According to MACE-MPA-0 (machine-learned potential), FeMnNi3Pd3 (No. 99) has a lowest optical phonon at the zone centre (negative if imaginary) of 107.9 cm⁻¹. According to PET-OMat-S (machine-learned potential), ilmenite-type MgO3Sn (No. 148) (under 5 GPa) has a volume of 11.3 Å³/atom. At the PET-MAD-S 1.6 (machine-learned potential) level, ordered Ge0.2Si0.8C (No. 160) shows a volume of 10.7 Å³/atom. According to MACE-MPA-0 (machine-learned potential), C7Hf2Nb2Ta3 (No. 107) (biaxially strained by -1% in the (001) plane) has an energy relative to the unstrained cell of 5.803 meV/atom and a mean in-plane stress, positive in tension of -8.187 GPa. According to WC, ordered Ga0.75Al0.25P0.75As0.25 (No. 8) (-3% [010] uniaxial strain) has a calculated smallest direct gap of 1.308 eV. According to PET-OMAD-S (machine-learned potential), C2NbSi (No. 160) (remark: without LO-TO splitting) has a highest zone-center phonon of 720 cm-1. According to PBE0, ordered Zr0.75Hf0.25O2 (No. 215) has a calculated smallest direct gap of 6.660 eV. At the MACE-MPA-0 (machine-learned potential) level, LaO6Sc2Y (No. 123) shows a formation energy of -3.35 eV/atom. According to GGA-PBE, hexagonal-diamond Ge ((0001) plane strained biaxially by +2.4%, remaining dimensions unchanged) has a lowest optical phonon at the zone centre (negative if imaginary) of 53.32 cm⁻¹. At the MACE-MPA-0 (machine-learned potential) level, Cu2FeH6 (No. 225) shows a lowest optical phonon at the zone centre (negative if imaginary) of -623.5 cm⁻¹. At the GGA-PBE level, CuGeInS4 (No. 82) (biaxially strained by -1.2% in the (001) plane) shows a hole mass (harmonic mean over directions) of 0.497 m_e, an energy relative to the unstrained cell of 1.008 meV/atom and a mean in-plane stress, positive in tension of -0.489 GPa. At the PET-MAD-S 1.6 (machine-learned potential) level, C7Si6Sn (No. 160) shows a bulk modulus of 197 GPa. At the GGA-PBE level, MnTe (No. 194) (under 3 GPa) shows a density of states within about 0.2 eV of the Fermi level of 0.803 states/eV per atom, a mean Fermi velocity of 3.959 10⁵ m/s, a spin polarisation near the Fermi level of -21.43 %, a largest spin moment on one atom of 3.729 μB and an enthalpy relative to the zinc blende structure of -187.9 meV/atom. Experiment gives MnTe (NiAs type, P63/mmc) at ambient pressure an ordered moment of 5 μB (for Mn). At the SevenNet-l3i5 (machine-learned potential) level, cubic SiSr2 shows a bulk modulus of 29 GPa. At the GGA-PBE level, Pd shows a bulk modulus of 170 GPa. Measurements on Pd (Fm-3m) find a bulk modulus of 181 GPa. According to rSCAN, KNaVF6 (F-43m) (+1% biaxial strain in the (001) plane) (remark: doubtful: the run may have ended in a false, metastable or unconverged electronic or spin state) has a calculated band gap of 0.00 eV. At the HSE06@PBE level, CdZn3S3Se (R3m) shows a calculated band gap of 2.57 eV. According to DFT-LDA, Co3Ir (No. 25) has a magnetic moment of 1.03 μB/atom. According to r²SCAN, Y3Sc3FeSb2 (Amm2) (+1% uniaxial strain along [010]) has a volume of 24.6 Å³/atom. According to r²SCAN, GeO6SiTi (No. 3) has a volume of 16.6 Å³/atom. According to GGA-PBE, MgSiN2 (R3m) (+3% biaxial strain in the (0001) plane) has a volume of 11.6 Å³/atom. At the HSE06@PBE level, CaCdF4 (P4/mmm) shows a calculated smallest direct gap of 6.298 eV. According to GGA-PBE, double perovskite Ba2CoMoO6 has a density of 6.509 g/cm³, a mean distance to the nearest neighbour of 2.150 Å, a lattice constant a of 8.125 Å and a mean distance from the Co site to its 6 nearest neighbours of 2.114 Å. Experimentally, Ba2CoMoO6 (Fm-3m) has a = 8.086 Å. At the r²SCAN level, NiO6ScSr3 (No. 167) shows a magnetic moment of 0.09 μB/atom.